Formula  Space group  Case  Functional  Result  lab value
orthorhombic BiY4Se2  Cmcm  -  r2SCAN meta-GGA  formation energy from the elements -1.5 eV per atom  -
GeS  Cmc21  -  HSE06 hybrid DFT  calculated bandgap 1.5 eV  GeS (orthorhombic layered, Pnma): band gap = 1.69 eV (80 K, optical absorption)
YCu3Se3  R-3  -  HSE06 hybrid DFT  magnetic moment 0.0 μ_B/atom  -
ferrous pseudobrookite (Ti2FeO5)  -  -  r2SCAN+U with independent particles and r2SCAN+U's gap  ion-clamped dielectric constant within the independent-particle approximation (IPA) 5.50; absorption coefficient at 589 nm 4.05 per μm; theoretical maximum solar cell efficiency for a film 30 nm thick 5.1 %  -
orthorhombic SnTi2O6  Pbcn  temperature: 300, grain: 20  HSE06 hybrid DFT  κph at 300 K along the most thermally conductive direction, from the BTE at the HSE06 level 7.55 W m-1 K-1; average lattice thermal conductivity without isotope scattering at 300 K from the Boltzmann transport equation using HSE06 6.60 W m-1 K-1; relative weight of the four-phonon channel in the scattering of phonons that carry heat, from HSE06-based Boltzmann transport at 300 K 5.1 %; phonon mean free path at 50% cumulative lattice thermal conductivity at 300 K (BTE, HSE06) 48.7 nm; 300 K lattice thermal conductivity (LTC) along a from the Peierls–Boltzmann equation using HSE06 6.26 W m-1 K-1; phononic thermal conductivity κph parallel to the crystallographic b axis at 300 K from the BTE at the HSE06 level 5.73 W m-1 K-1  -
tetragonal Mo2ScO6  P42/mnm  -  r2SCAN meta-GGA  bulk modulus B0 232 GPa  -
CaWO4  I41/a  (001) surface  r2SCAN meta-GGA  ionization potential (IP) 7.9 eV  -
tetragonal GaZn2CuTe4  I-42m  -  HSE06+D3  calculated direct band gap 1.91 eV; calculated band gap including spin-orbit coupling 1.62 eV; density 5.98 g/cm3; E_compound − E_competing phases 4 meV per atom  -
cubic GaSc3O6  Ia-3  -  Meep, on r2SCAN with the gap of HSE06  metalens zone efficiency at 365 nm 60.2 %  -
orthorhombic Ga3Pt8Pr3  Immm  -  linear response in r2SCAN  electron-phonon coupling constant λ (r2SCAN) 0.87  -
monoclinic LaAs2  P21/c  -  r2SCAN+rVV10  LTC in the direction of easiest heat flow at 300 K from the phonon Boltzmann equation at the r2SCAN level 5.16 W m-1 K-1  -
orthorhombic Ca2OS  Pmmn  -  HSE06 hybrid DFT  calculated bandgap 3.6 eV  -
rhombohedral ordered In1.5Ga0.5O3  R3  temperature: 900, bands: hse06, carriers: electrons, doping: 19  derived from AMSET without the carriers' screening of phonons (r2SCAN's bands fitted to HSE06's, with spin-orbit coupling), and from the phonons' Boltzmann equation (r2SCAN)  n-type zT_max at 900 K with κ_lat extrapolated from 300 K 0.067  -
monoclinic CrRb2O3  C2/c  -  r2SCAN+U  mean atomic volume 17 Å3/atom  -
tetragonal VK2F5  P4/mmm  -  r2SCAN meta-GGA  mean atomic volume 17 Å3/atom  -
monoclinic Zr2Hf3Si4(102) surface  P21/c  -  r2SCAN meta-GGA  work function 3.9 eV  -